First-principles data

hexagonal ordered Hg0.5Cd0.5S (space group P63mc, no. 186), in the HgZnS2 lattice by HSE06@PBE -> theoretical energy gap 1.4 eV
tetragonal ZnCaO2 (space group P-4m2, no. 115), under biaxial strain of +1.5% in the (001) plane by GGA-PBE -> theoretical smallest direct gap 1.821 eV
Mn2SeTe (space group P2/m), +3% uniaxial strain along [001] by r²SCAN -> a 3.967 Å, b 3.969 Å, c-axis lattice parameter 5.803 Å, calculated density 5.751 g/cm³, mean nearest-neighbour distance 2.806 Å, minimum first-shell coordination distance d_min of Se 2.806 Å
bcc iron (space group Im-3m, no. 229), uniaxial strain ∥ [110]: +2.25% by GGA-PBEsol -> volume per atom 11 Å3/atom [experimental value: unstrained Fe (Im-3m): volume = 11.64 Å³/atom (10 K, diffraction)]
tetragonal SrLi4Se2F2 (space group P4/mmm, no. 123) by PBE+D3(BJ) -> volume per atom 21 Å3/atom
hexagonal Sn3Mn9Tm3Si2 (space group P-62m, no. 189) by GGA-PBE -> ΔHf -0.1 eV atom⁻¹
tetragonal Al2CoMn (space group P4/mmm, no. 123) by GGA-PBEsol -> net magnetization 0.4 μB per atom
orthorhombic Ba2SI2 (space group Ibam, no. 72), uniaxial strain ∥ [010]: +1.5% by HSE06@PBE -> theoretical smallest direct gap 3.639 eV
Ni2Pt2GeSi3 (space group Pm) by PET-OMat-S (machine-learned potential) -> volume per atom 14 Å3/atom
cubic RuNi7 (space group Im-3m, no. 229) by SevenNet-l3i5 (machine-learned potential) (remark: without LO-TO splitting) -> ω_max(Γ) 270 cm⁻¹
monoclinic magnesium metagermanate (space group C2/m, no. 12) by MACE-MPA-0 (machine-learned potential) -> bulk modulus B0 120 GPa [experimental value: MgGeO3 (R-3): bulk modulus = 180 GPa (single crystal, high-pressure single-crystal X-ray diffraction)]
orthorhombic V3TaC4 (space group Cmmm, no. 65) by GGA-PBE -> calculated density 8.238 g/cm³, mean nearest-neighbour distance 2.104 Å, a 6.006 Å, b 8.498 Å, c-axis lattice parameter 3.016 Å, ⟨d⟩ from the V site to its 6 NNs 2.113 Å
orthorhombic W2Ta (space group Fmmm, no. 69) by SevenNet-0 (machine-learned potential) -> volume per atom 17 Å3/atom
B1 aluminium phosphide by PET-OMat-S (machine-learned potential) -> volume per atom 16 Å3/atom
monoclinic PdCoSi2 (space group P21, no. 4), (100) biaxial strain, ε∥ = +3%, ε⊥ = 0 by GGA-PBEsol -> mean nearest-neighbour distance 2.406 Å, minimum first-shell coordination distance d_min of Si 2.375 Å, maximum first-shell bond length around silicon 3.065 Å
HfMoN2 (space group P-6), +1% uniaxial strain along [0001] by WC -> volume per atom 12 Å3/atom